tetragonal CaAgGaAl₂ [I4mm]
functional: MS2
calculated band gap: 0.00 eV

IrNiSi4 [P4/mmm]
functional: HISS
density of states within about 0.2 eV of the Fermi level: 0.140 states/eV per atom

cubic HfNiRhIn [F4̄3m], at the lattice parameters of HfRuRhIn
functional: HISS
calculated band gap: 0.00 eV

cubic BaZrO3 [Pm-3m], +2% uniaxial strain along [001]
functional: PBEsol
calculated band gap: 3.08 eV
experimental value: unstrained BaZrO3 (Pm-3m): band gap 5.02 eV (powder, diffuse reflectance)

triclinic SAt [P1̄]
functional: rVV10
remark: without LO-TO splitting
highest zone-center phonon frequency: 412 cm-1

rhombohedral ordered HgSe₀.₈Te₀.₂ [R3m]
functional: r²SCAN
lowest optical phonon at the zone centre (negative if imaginary): 14.87 cm⁻¹

trigonal PbInFeF₆ [P3m1]
functional: HSE06
density: 5.573 g/cm³
mean distance to the nearest neighbour: 2.044 Å
lattice constant a: 5.880 Å
lattice constant c: 4.894 Å
mean distance from the Pb site to its 12 nearest neighbours: 3.123 Å

CdLu2SiO6 [R-3]
functional: PBEsol
remark: doubtful
hole mass (harmonic mean over directions): 1.969 m_e